mBJ run on rhombohedral ordered Mg0.5Cd0.5Se (R3m), on the lattice of MgZnSe2 finished: calculated minimum direct energy gap = 2.770 eV
DFT (PBEsol) run on tetragonal NiCo4Fe5 (P4/mmm) finished: formation energy from the elements = 0.00 eV per atom
PBE+D3(BJ) run on trigonal Zn2PCl (P3m1), +1% biaxial strain in the (0001) plane finished: volume per atom = 22.5 Å³/atom
SevenNet-l3i5 (machine-learned potential) run on ZrO2 (P42/nmc), +3.6% biaxial strain in the (001) plane finished: E_strain = 49.12 meV per atom, half-trace of the in-plane stress tensor (compression negative) = 17.85 GPa
revPBE run on tetragonal TiZrBa2O6 (P4/mmm) (remark: doubtful) finished: m_h* (harmonic average over directions) = 1.299 m0
DFT-LDA run on orthorhombic C2Si3 (Imm2) finished: formation energy from the elements = 0.33 eV per atom
GW (G0W0 from PBE) run on Ga2AlAs3 (Imm2), +1.6% biaxial strain in the (001) plane finished: calculated E_gap = 1.45 eV
PET-OMat-S (machine-learned potential) run on monoclinic Pt7TiSi5Ge3 (Pm) finished: volume per atom = 16.0 Å³/atom
EAM (force field) run on trigonal Ni3PdCo2 (P3m1) finished: C44 = 56.02 GPa, ν_VRH = 0.333, polycrystalline longitudinal sound velocity = 5.217 km/s, transverse acoustic velocity v_T in polycrystalline form = 2.612 km/s, Θ_D (elastic) = 383.2 K
WC run on tetragonal CuCoTi2 (P4/mmm) finished: net magnetic moment μ = 0.10 μB/atom
DFT (PBE) run on orthorhombic Sn2PbCaO6 (Amm2) (remark: doubtful) finished: m_h* (harmonic average over directions) = 1.624 m0
Tersoff (force field) run on orthorhombic ordered Si0.5Ge0.5 (Ama2), -1.6% uniaxial strain along [100] (remark: without LO-TO splitting) finished: highest phonon wavenumber at q = 0 (without LO–TO splitting) = 508 cm⁻¹ [measured: Si0.5Ge0.5 (diamond-type random alloy, Fd-3m): highest zone-centre phonon = 490 cm⁻¹ (film, 300 K, Raman scattering)]
DFT (PBEsol) run on tetragonal V2O5 (I4/mmm) finished: volume per atom = 15.2 Å³/atom [measured: V2O5 (Pmmn): volume = 12.80 Å³/atom (292 K, diffraction)]
Tersoff (force field) run on trigonal Ge2Si (P3m1), +1.5% biaxial strain in the (0001) plane finished: E_strain = 5.801 meV per atom, half-trace of the in-plane stress tensor (compression negative) = 2.786 GPa
SevenNet-l3i5 (machine-learned potential) run on trigonal NbSiC2 (P3m1) finished: Voigt–Reuss–Hill shear modulus = 56.57 GPa, Young's modulus E in the Hill approximation = 154.5 GPa, C11 = 291.9 GPa, C12 = 129.4 GPa, C13 = 143.2 GPa, C33 = 312.2 GPa
r2SCAN meta-GGA run on tetragonal ordered Zr0.4Ti0.6N (I4/mmm), -0.75% biaxial strain in the (001) plane finished: calculated E_gap = 0.00 eV
DFT (PBEsol) run on monoclinic ordered TiSi0.75Ge0.25 (P2/m) finished: average DOS within approximately ±0.2 eV of the Fermi level = 0.545 states/eV per atom
CHGNet 0.3.0 (machine-learned potential) run on HfVO4 (Cmmm), +1.5% biaxial strain in the (001) plane finished: E_strain = 4.635 meV per atom, half-trace of the in-plane stress tensor (compression negative) = 4.434 GPa
DFT (PBE) run on orthorhombic Sn4Fe4MgBa2 (Cmcm) finished: largest on-site spin moment = 2.440 μB
SevenNet-l3i5 (machine-learned potential) run on tetragonal BiNaF2Cl2 (P4mm) finished: minimum optical phonon frequency ω_min at the Γ point (imaginary modes negative) = -30.90 cm⁻¹
DFT (PBEsol) run on CuSe (F-43m) finished: formation energy from the elements = -0.11 eV per atom [measured: CuSe (α, P63/mmc): formation enthalpy = -39.5 kJ/mol (298.15 K, direct synthesis calorimetry)]
PET-OMAD-S (machine-learned potential) run on orthorhombic Ta2GeC (Immm) finished: Voigt–Reuss–Hill shear modulus = 76.48 GPa, Young's modulus E in the Hill approximation = 200.7 GPa, ν_VRH = 0.312, polycrystalline longitudinal sound velocity = 4.698 km/s, transverse acoustic velocity v_T in polycrystalline form = 2.457 km/s, Θ_D (elastic) = 334.5 K
WC run on tetragonal NiCoRuSi6 (I4mm) finished: average DOS within approximately ±0.2 eV of the Fermi level = 0.372 states/eV per atom
DFT (PBEsol) run on BiSbSeTe2, sheet (remark: doubtful) finished: m_h* (harmonic average over directions) = 0.239 m0